Simulation summary

cubic SnBi₁₂O₂₀ [I23], -2.4% [111] uniaxial strain by r2SCAN => mean atomic volume 16 Å³/atom
YPd2Al [P63/mmc], at 3 GPa by r2SCAN => cell length a 4.318 Å, c 9.040 Å, density 7.480 g/cm³, avg. NN distance rNN 2.678 Å, shortest Y–X distance (X in the first shell) 2.934 Å, longest Y bond length in the first coordination shell 2.972 Å [measured: YPd2Al (P63/mmc) at ambient pressure: a = 4.339, c = 9.105 Å (single crystal, single-crystal X-ray diffraction)]